compound, symmetry, system, theory, remark, mean atomic volume [Å³/atom], experiment
Fe5Ir, Cmmm, at 5 GPa, MACE-MPA-0 (machine-learned potential), -, 12.2, -
CF5NS2, P-1, ε_biax = -1% in the (100) plane, HSE06+D3, -, 15.3, unstrained CF5NS2 (P-1): volume = 15.72 Å³/atom (diffraction)
Ba2MnSe4, Fmmm, under uniaxial strain of -1% in the [100] direction, r2SCAN meta-GGA, not the ground state, 28.4, -
Ba6Bi3N2, I4/mmm, -, MACE-MPA-0 (machine-learned potential), -, 40.9, -
MnFe3Pd3Ni, Pmm2, at 2 GPa, r2SCAN meta-GGA, -, 13.3, -
orthorhombic dimolybdenum carbide, -, ε_biax = +1% in the (100) plane, MACE-MPA-0 (machine-learned potential), -, 12.5, -
Mg3Pt2Al4, C2/m, -, BEEF-vdW, -, 17.3, -
thiourea (CH4N2S), Pnma, under uniaxial strain of +1.2% in the [001] direction, r2SCAN+D3(BJ), -, 10.5, unstrained CH4N2S (Pnma): volume = 11.27 Å³/atom (diffraction)
Co, Fm-3m, -, MACE-MPA-0 (machine-learned potential), -, 10.9, volume = 11.17 Å³/atom (diffraction)
HfTi2N, Cmc2_1, -, MACE-MPA-0 (machine-learned potential), -, 14.9, -
ordered GaSe0.75S0.25, P6_3mc, at 1.5 GPa, r2SCAN+D3(BJ), -, 22.7, -
Y2C3, I-43d, +0.8% uniaxial strain along [001], r2SCAN meta-GGA, -, 14.1, -
lanthanum stannate pyrochlore, -, under uniaxial strain of +1.5% in the [110] direction, r2SCAN meta-GGA, -, 14.1, -
CaInAlSe4, I-4, ε_biax = +2% in the (100) plane, r2SCAN meta-GGA, -, 30.0, -
TiV3In2Ge2, P3m1, -, r2SCAN+rVV10, -, 17.5, -
NiCu4Al2, R-3m, -, EAM (force field), doubtful: it relaxed to a cell whose proportions differ from the given one's by over 8%, 13.1, -